First-principles data

Nb₂V₉ (space group C2/m) by PET-OMAD-S (machine-learned potential) -> atomic volume 13.8 A^3/atom
ZnV₄C₂As (space group P-6m2), uniaxial [11-20] strain of +0.75% by HSE06 hybrid DFT -> atomic volume 11.7 A^3/atom
RhMnP (space group P-62m) by r2SCAN meta-GGA -> atomic volume 13.4 A^3/atom
In₂Ba₃O₆ (space group I4/mmm), -2.4% (001) biaxial strain by r2SCAN meta-GGA -> atomic volume 16.9 A^3/atom [measured: unstrained In2Ba3O6 (I4/mmm): volume 17.29 Å³/atom (diffraction)]
Ga₂InTeSe₂ (space group P3m1), under an applied pressure of 2 GPa by HSE06+D3 -> atomic volume 26.5 A^3/atom
β-oxygen by r2SCAN+D3(BJ) (remark: doubtful) -> atomic volume 17.4 A^3/atom
Pb₃MgS₂Se₂ (space group R-3m) by SevenNet-l3i5 (machine-learned potential) -> atomic volume 26.1 A^3/atom
Ni₃N (nickel nitride) (space group P6₃22), uniaxial [11-20] strain of -2% by r2SCAN meta-GGA -> atomic volume 9.6 A^3/atom